compound	space group	experiment	theory	remark	theoretical E$_g$ [eV]
Ba$_2$Sm$_2$ZnMn$_2$TiO$_{11}$	P1	-	r²SCANh	4f levels left out	1.32
BaZrN2	P4/nmm	band gap 1.97 eV (polycrystal, optical absorption edge)	r2SCAN	-	1.47
Co$_2$GeS$_4$	I-4	-	r2SCAN	-	0.64
GaRuO3	C2/m	-	r2SCAN	-	0.63
Li$_4$IrO$_4$	I4/m	-	r²SCANh	-	2.31
RbSrSb	P4/nmm	-	r²SCAN+rVV10	-	1.67
SrMgZr$_3$CN$_4$	R3m	-	r2SCAN	-	0.00
magnesium iron hydride (Mg$_2$FeH$_6$)	Fm-3m	-	HSE06	-	4.25
perovskite bismuth indate	Pna2$_1$	-	HSE06	-	4.17
lithium hexafluoroaluminate (Li$_3$AlF$_6$)	Pm-3n	-	r²SCAN0	-	10.99
rhodium dioxide (RhO$_2$)	P-3m1	-	r2SCAN	-	0.00
CaBe$_3$O$_4$	P-62c	-	HSE06	-	5.47
LiB$_2$C$_5$N	Pnma	-	HSE06	-	1.03
BaAuGaSe3	P4cc	-	r²SCAN+rVV10	-	1.61
Gd$_2$Cr$_3$S$_{12}$	P-1	-	HSE06	-	0.81
Bi$_3$Os$_3$O$_{11}$	Pn-3	-	PBEsol	-	0.00